Simulation summary

* SrSn2TeS2 (space group C2): PBEsol volume per atom 27.5 Å³ per atom
* chalcopyrite SnZnP2 (space group I-42d, no. 122): PET-OMAD-S (machine-learned potential) volume per atom 22.3 Å³ per atom
* KC (space group Immm, no. 71): WC volume per atom 25.8 Å³ per atom [lab value: KC (C2/m): volume 32.07 Å³/atom (diffraction)]
* Al2In3AsSb4 (space group R3m, no. 160): LDA volume per atom 30.4 Å³ per atom
* FeNi4 (space group Immm), +3% biaxial strain in the (100) plane: PBEsol volume per atom 11.0 Å³ per atom
* Sc4TiNbIn6 (space group I4/mmm): HISS volume per atom 21.2 Å³ per atom
* TaNbCuAl3 (space group R3m), -2% uniaxial strain along [1-100]: HSE06 volume per atom 14.7 Å³ per atom
* Sn5GeSi3C (space group Cm, no. 8), at 1.5 GPa: HSE06 volume per atom 24.2 Å³ per atom
* PtNi3Si8 (space group Pm-3m, no. 221): OFR2 volume per atom 13.8 Å³ per atom
* PbMg2GeAs4 (space group I-4, no. 82): MACE-MPA-0 (machine-learned potential) volume per atom 28.0 Å³ per atom
* Rh10SnPb (space group C2/m): PBEsol (remark: doubtful: it relaxed to a cell whose proportions differ from the given one's by over 8%) volume per atom 14.6 Å³ per atom
* Cu2Mg2Ba (space group I4/mmm, no. 139): PBEsol volume per atom 22.7 Å³ per atom
* Pb2Cd3ZnSr2Si2 (space group C2, no. 5): PBEsol volume per atom 24.7 Å³ per atom
* In4AlP3Sb2 (space group Imm2), at 2 GPa: r2SCAN volume per atom 27.2 Å³ per atom
* In7NP3As3 (space group R3m, no. 160): PBEsol volume per atom 25.1 Å³ per atom
* zircon VLuO4, at 6 GPa: MS-PBEl volume per atom 12.6 Å³ per atom [lab value: VLuO4 (I41/amd) at ambient pressure: volume 12.80 Å³/atom (298 K, diffraction)]
* MoW2Nb2Ta (space group Cmmm, no. 65): MACE-MPA-0 (machine-learned potential) volume per atom 16.9 Å³ per atom
* Zn3Au2Rh (space group P4/mmm, no. 123): r2SCAN volume per atom 14.8 Å³ per atom
* K3O4F (space group I4/mmm, no. 139): HSEsol volume per atom 16.6 Å³ per atom
* ordered Ga0.5Al0.5N (space group Pmc2_1, no. 26), -3% biaxial strain in the (001) plane: HSE06 volume per atom 10.4 Å³ per atom
* Ga5N2As3 (space group I-4m2, no. 119): r2SCAN volume per atom 17.4 Å³ per atom
* TlGa3Al2As6 (space group P3m1): r2SCAN volume per atom 24.0 Å³ per atom
* VNb2B4 (space group Immm, no. 71): r2SCAN volume per atom 9.9 Å³ per atom
* ordered Mn2Ga0.5Al0.5 (space group Cmmm, no. 65), -1.2% biaxial strain in the (001) plane: HSE06 volume per atom 11.1 Å³ per atom